Calculated properties

Within r2SCAN meta-GGA, a PbBi(110) slab [P4/mmm] (10.0 Å film) (remark: doubtful: the k-mesh, or the interpolation on it, may be too coarse) is found to have a DOS within ~0.2 eV of EF of 0.608 states/eV per atom.

Within GGA-PBEsol, a rutile RuO2(100) slab (4.5 Å film) is found to have a ⟨dNN⟩ of 1.888 Å, a film thickness t from the outermost nuclear positions of 3.967 Å and a minimum nearest-neighbour distance of 1.885 Å.

Fe3NiB2 [Fmm2] was studied in GGA-PBEsol, where its total magnetic moment per atom equals 1.01 μB per atom.

Within GGA-PBE, MgV2O6 [C2/m] is found to have a mean atomic volume of 13.8 Å³ per atom.

The (010) surface of HfZr2Ni3Al3 [Amm2] (17.7 Å film) was studied in SevenNet-l3i5 (machine-learned potential), where its surface energy equals 1.70 J m-2.

Within GGA-PBE, a freestanding sheet of Bi2TeSSe is found to have a valence band maximum below the vacuum level of 5.95 eV.

The neutral O vacancy (VO) (2-fold site) in BaPbSn2O6 [Amm2] (30-atom cell, from the pure elements) was studied in GGA-PBEsol, where its formation enthalpy equals 3.63 eV.

a BiSeI(010) slab [Pnma] (8.4 Å film) was studied in r2SCAN meta-GGA, where its conduction band minimum below the vacuum level equals 4.09 eV. Measurements on BiSeI (Pnma) find an electron affinity of 4.1 eV (film, UPS ionisation energy minus the measured optical gap).

Within GGA-PBEsol, a freestanding sheet of TaSeS (remark: doubtful: the cell and its end members may not have kept one structure) is found to have an alloy formation energy referenced to the corresponding TaS2 and TaSe2 sheets of -8.274 meV atom⁻¹.

Cd at the Al position (CdAl) (site 2 of 2) in ScInAl4N6 [Cm] (8.33% Cd) was studied in DFT-LDA, where its net spin magnetization integrated over the cell equals 0.999 μ_B and its largest on-site spin moment equals 0.336 μ_B.

Within GGA-PBEsol, GeSi2 [P3m1] is found to have a calculated bandgap energy of 0.52 eV.

Within GGA-PBEsol, the neutral Ge vacancy (VGe) in GeSi11 [P3m1] (48-atom cell) (remark: doubtful) is found to have a net spin magnetization integrated over the cell of 0.217 μ_B and a largest on-site spin moment of 0.033 μ_B.

Within HSEsol, a Hg2Zn3S5(11-20) slab [R3m] (3.9 Å film) is found to have a calculated bandgap energy of 2.96 eV.

Within GGA-PBEsol, theta-Al2O3 is found to have a formation enthalpy of -3.07 eV/atom. In the lab, Al2O3 (phase not stated) shows a formation enthalpy of -1676 kJ/mol (298.15 K).

Cr at the W position (CrW) in WMo2 [P-3m1] (1 in 9) was studied in GGA-PBEsol, where its DOS within ~0.4 eV of EF equals 0.627 states/eV per atom.

Within GGA-PBEsol, an In2AlNP2(11-20) slab [P3m1] (5.8 Å film) is found to have a ⟨dNN⟩ of 2.231 Å, a film thickness t from the outermost nuclear positions of 4.689 Å and a minimum nearest-neighbour distance of 2.074 Å.

Neutral interstitial B (B_i) in Ti2MoWH2 [Cm] (24-atom cell) was studied in GGA-PBEsol, where its maximum displacement of a host atom from its unrelaxed position equals 1.346 Å.

an In5Sb4Bi(100) slab [Imm2] (4.7 Å film) was studied in GGA-PBEsol, where its conduction band minimum below the vacuum level equals 3.75 eV.

A neutral P-on-Ga antisite in In2GaP2As [Imm2] (30-atom cell) was studied in DFT-LDA, where its average outward relaxation of the first-neighbor shell around the defect equals 0.017 Å and its maximum displacement of a host atom from its unrelaxed position equals 0.187 Å.

GeSiO4 [Cc] was studied in GGA-PBE, where its mean atomic volume equals 19.2 Å³ per atom.

Within r2SCAN meta-GGA, the (001) surface of CrSb2 [Pnnm] (7.8 Å film) (remark: not the ground state) is found to have a DOS within ~0.2 eV of EF of 0.425 states/eV per atom, a spin polarization near the Fermi level of 50.29 % and a largest on-site spin moment of 3.744 μ_B.

Within PBE+D3(BJ), a SrCa2F6(100) slab [I4/mmm] (5.9 Å film) is found to have a conduction band minimum below the vacuum level of 0.91 eV.

a LaYO3(11-20) slab [P-3m1] (5.6 Å film) was studied in HSE06 hybrid DFT (remark: doubtful: the cell's symmetry or starting geometry may have kept it from a lower structure), where its calculated bandgap energy equals 3.44 eV.

a Fe2Ni(10-10) slab [P-3m1] (3.5 Å film) was studied in GGA-PBEsol, where its total magnetic moment per atom equals 2.20 μB per atom.

SrAuSi3 [I4mm] (under +0.75% of biaxial strain in the (001) plane (on the ordered crystal's own axes)) was studied in r2SCAN+D3(BJ), where its DOS within ~0.4 eV of EF equals 0.250 states/eV per atom.

BaZrAl4Ge4 [P2/m] was studied in SevenNet-l3i5 (machine-learned potential) (remark: doubtful: it relaxed to a cell whose proportions differ from the given one's by over 8%), where its bulk modulus equals 66 GPa.

a SnGe(11-20) slab [R-3m] (4.4 Å film, hydrogen-capped) was studied in GGA-PBE, where its excess energy per unit surface area vs. the bulk and free H2 molecules equals 0.292 J m-2.

Within HSE06@PBE, a NaBiS2(11-20) slab [R-3m] (8.0 Å film) is found to have a calculated bandgap energy of 2.50 eV. Measurements on NaBiS2 (alloy, Fm-3m) find a band gap of 1.4 eV (nanostructure, optical absorption).

Pd6SiGe2 [P3] was studied in SCAN, where its DOS within ~0.4 eV of EF equals 0.218 states/eV per atom.

Within GGA-PBEsol, L12 Pd3Au is found to have a theoretical density of 14.19 g/cm3, a ⟨dNN⟩ of 2.775 Å, a mean interatomic distance between gold and its 12 nearest neighbouring atoms of 2.775 Å and a mean interatomic distance between palladium and its 12 nearest neighbouring atoms of 2.775 Å.

Within PBE+D3(BJ), CdZnCl4 [P2/m] is found to have a cell length a of 6.210 Å, a lattice parameter b of 3.701 Å, a unit-cell edge length c of 6.457 Å, a theoretical density of 3.798 g/cm3, a ⟨dNN⟩ of 2.509 Å and a cell angle beta (conventional cell) of 109.7 degrees.

Within GGA-PBEsol, a Li2ZrN2(10-11) slab [P-3m1] (7.5 Å film) is found to have a calculated smallest direct gap of 1.310 eV.